Computed values

Au4CoCuSn2 (space group #107) by DFT-LDA => cell volume per atom 16.7 Å³/atom
W3CrO12 (space group #25) by GGA-PBE => cell volume per atom 14.0 Å³/atom
HfTaSi4 (space group #22) by GGA-PBE => cell volume per atom 15.4 Å³/atom
Pt (space group #225) by GGA-PBEsol => cell volume per atom 15.1 Å³/atom; vs experiment: volume 15.08 Å³/atom (diffraction)